DFT results

| Crystal | Space group | System | Functional | Result | expt. |
|---|---|---|---|---|---|
| MgTaNbO6 | P42nm, no. 102 | (001) biaxial strain, ε = +1.5% | HSE06@PBE | computed minimum direct energy gap 4.367 eV | - |
| ZrSi4C5 | R3m, no. 160 | - | GFN1-xTB (tight binding) | effective mass of electrons 2.19 m0 | - |
| PtAgCuNi | Pmmm, no. 47 | - | GGA-PBE | cell volume per atom 14.0 Å3/atom | - |
| PdRu2Si3 | P4mm, no. 99 | - | LDA | E_f -0.51 eV/atom | - |
| TiCrP | P-62m, no. 189 | - | LDA | cell volume per atom 12.1 Å3/atom | volume = 12.96 Å³/atom (diffraction) |
| GdYBr6 | - | sheet | GGA-PBE | ionisation energy 7.55 eV | - |
| Ca2SiO4 | P21/c, no. 14 | - | GGA-PBEsol | a-axis length 5.712 angstrom; unit cell dimension b 8.200 angstrom; cell length c 9.095 angstrom; calculated density 3.052 g/cm^3; mean nearest-neighbour distance 1.829 angstrom; interaxial angle β in the conventional cell 118.4 deg | a = 5.48 Å (X-ray diffraction by Midgley, on the paper's own axes), density = 3.27 g/cm³ (β, 298 K) |
| SrAl2ZrO6 | P4/mmm | - | r2SCAN+D3(BJ) | effective mass of electrons 0.64 m0 | - |
| Ag2ClBr | R-3m | - | PBE0@PBE | computed minimum direct energy gap 2.839 eV | - |
| cubic perovskite PbTiO3 | - | - | GGA-PBE | a-axis length 3.969 angstrom; calculated density 8.050 g/cm^3; mean nearest-neighbour distance 2.149 angstrom; minimum pair distance r_min around Pb sites 2.806 angstrom | a = 3.96 Å (cubic perovskite); PbTiO3 (tetragonal perovskite, P4mm): density = 7.97 g/cm³ |
| 2H-WSe2 | P63/mmc | - | r²SCAN | computed Eg 1.10 eV | band gap = 1.2 eV (n-type) |
| CuAu-ordered In0.5Ga0.5Sb | - | - | GGA-PBEsol | a-axis length 4.462 angstrom; cell length c 6.340 angstrom; calculated density 5.632 g/cm^3; mean nearest-neighbour distance 2.706 angstrom | - |